{"formula": "Nb6MnRh", "sg": "Pm-3, #200", "case": "Ir_Rh, 1 out of 4", "xc": "MS-B86bl", "remark": "doubtful: it includes the strain energy of another functional's geometry", "substitution energy [eV]": -0.64}
{"formula": "CaLa3Pt2Si2", "sg": "Pm, #6", "xc": "PBEsol", "V/N [Å³/atom]": 24.6}
{"formula": "full-Heusler Co2FeAl", "case": "Pd_Co, 1 out of 16", "xc": "HSE06", "density of states N(E) averaged over approximately EF ± 0.4 eV [states/eV per atom]": 0.326, "spin polarisation near the Fermi level [%]": -18.06, "cell spin magnetic moment [Bohr magnetons]": 41.54, "largest on-site spin moment [Bohr magnetons]": 3.232}
{"formula": "Pb5CdS6 (010) surface", "sg": "C2/m, #12", "case": "12.3 Å thick film", "xc": "r2SCAN", "calculated band gap [eV]": 1.62}
{"formula": "CaPdPtGe2 (100) surface", "sg": "P4/nmm, #129", "case": "4.3 Å thick film", "xc": "LDA", "calculated band gap [eV]": 0.00}
{"formula": "CuAl8 (110) surface", "sg": "I4/mmm, #139", "case": "11.9 Å thick film", "xc": "r2SCAN", "surface energy [J m⁻²]": 1.09}
{"formula": "ZrNiGa", "sg": "P-62m", "case": "(10-10) surface, 17.7 Å film", "xc": "HSE06", "remark": "doubtful: it includes the strain energy of another functional's geometry", "surface energy [J m⁻²]": 2.28}
{"formula": "In6TeS2Se3", "sg": "Cm, #8", "case": "2D sheet, 2 ML", "xc": "HISS", "remark": "doubtful", "valence band maximum below the vacuum level [eV]": 6.27}
{"formula": "Zn6Se4TeS", "sg": "C222", "xc": "Stillinger-Weber (force field)", "transverse elastic wave velocity in the polycrystal [km s⁻¹]": 2.456, "θD from elastic constants [K]": 286.3}
{"formula": "YCuSi", "sg": "Pmmm, #47", "case": "B_i^{0}, 24-atom supercell, elemental reference states", "xc": "MS-B86bl", "remark": "doubtful: it includes the strain energy of another functional's geometry", "defect formation enthalpy ΔHf [eV]": 1.38}
{"formula": "MgGa2SnN4", "sg": "I-42m, #121", "xc": "r2SCAN", "unit cell dimension a [Å]": 4.647, "c-axis length [Å]": 9.338}
{"formula": "La3Co2Ga3 (010) surface", "sg": "C2/m, #12", "case": "10.9 Å thick film", "xc": "HSE06", "density of states N(E) averaged over approximately EF ± 0.2 eV [states/eV per atom]": 0.544}
{"formula": "ordered InAs0.25Sb0.75", "sg": "P-1, #2", "case": "In_Sb^{0} (site 2 of 2), 32-atom supercell, elemental reference states", "xc": "r2SCAN", "defect formation enthalpy ΔHf [eV]": -0.13}
{"formula": "ZrTiSe2Te2", "sg": "P2/m, #10", "xc": "r2SCAN+D3(BJ)", "average interlayer spacing [Å]": 6.498}
{"formula": "Ta5Te2", "case": "Nb_Ta (next to 13 Ta and 1 Te) in a sheet, 1 out of 20", "xc": "optB88-vdW", "remark": "doubtful: it includes the strain energy of another functional's geometry", "substitution energy [eV]": -0.03}
{"formula": "AuCu2Zn", "sg": "I4/mmm, #139", "case": "Pd_Au, 1 out of 8", "xc": "PET-OMat-S (machine-learned potential)", "substitution energy [eV]": -0.39}
{"formula": "La2GaTe (11-20) surface", "sg": "R-3m, #166", "case": "8.6 Å thick film", "xc": "PBEsol", "surface energy [J m⁻²]": 0.92}
{"formula": "A15 Nb3Au", "xc": "LDA", "calculated band gap [eV]": 0.00, "experimental value": "band gap = 0 eV (a metal, no gap)"}
{"formula": "orthorhombic MgGeN2", "sg": "Pna21", "case": "Ta substituting for Ge, 1 in 8", "xc": "PBEsol", "cell spin magnetic moment [Bohr magnetons]": 0.925, "largest on-site spin moment [Bohr magnetons]": 0.413}
{"formula": "Y2C3N6", "sg": "C2/m, #12", "case": "Ag_Y, 1 out of 6", "xc": "PET-OMat-S (machine-learned potential)", "substitution energy [eV]": 8.62}
{"formula": "B7N4P3", "sg": "Imm2, #44", "xc": "GFN1-xTB (tight binding)", "calculated max. energy gap near EF [eV]": 2.216, "calculated energy gap between occupied and unoccupied states [eV]": 2.216}
{"formula": "scheelite calcium tungsten oxide (101) surface", "case": "4.7 Å thick film", "xc": "WC", "calculated band gap [eV]": 4.80}
{"formula": "Sb6S2Te7", "sg": "P-1, #2", "case": "S_i^{0}, 30-atom supercell, elemental reference states", "xc": "r2SCAN+D3(BJ)", "remark": "doubtful: it includes the strain energy of another functional's geometry", "defect formation enthalpy ΔHf [eV]": 0.34}
{"formula": "sodium aluminum iodide", "sg": "I-4, #82", "case": "Si_Al, 1 out of 8", "xc": "PBEsol", "substitution energy [eV]": 2.53}
{"formula": "sodium aurate (100) surface", "sg": "Cmcm, #63", "case": "3.6 Å thick film", "xc": "LDA", "calculated direct gap Eg,dir [eV]": 1.853}
{"formula": "Mg4IrRh3", "sg": "R-3m, #166", "xc": "r2SCAN", "V/N [Å³/atom]": 14.8}
{"formula": "Sc3ZnAl3Ge2", "sg": "P31m, #157", "case": "V_Ge^{0}, 27-atom supercell, elemental reference states", "xc": "HSE06", "remark": "doubtful: it includes the strain energy of another functional's geometry", "defect formation enthalpy ΔHf [eV]": 2.42}
{"formula": "V2CAs2", "sg": "R-3m, #166", "case": "2D sheet, 1 layer thick", "xc": "rVV10", "density of states N(E) averaged over approximately EF ± 0.2 eV [states/eV per atom]": 0.741}
{"formula": "Sc2FePt (110) surface", "sg": "P4/mmm, #123", "case": "6.7 Å thick film", "xc": "r2SCAN", "density of states N(E) averaged over approximately EF ± 0.2 eV [states/eV per atom]": 0.798, "spin polarisation near the Fermi level [%]": -16.86, "largest on-site spin moment [Bohr magnetons]": 2.680}
{"formula": "PbCdOCl2 (010) surface", "sg": "P2_1/c, #14", "case": "12.0 Å thick film", "xc": "r2SCAN", "E_vac − E_CBM [eV]": 3.36}
{"formula": "InSnI3", "sg": "Cmcm, #63", "xc": "HSE06", "calculated max. energy gap near EF [eV]": 2.145, "calculated energy gap between occupied and unoccupied states [eV]": 2.145}
{"formula": "Nb8V2Mo", "case": "(100) slab, ≈8-Å-thick layer with the outermost V substituted by Ti, indices in the ordered crystal's lattice basis", "xc": "PBEsol", "vacuum work function [eV]": 3.67}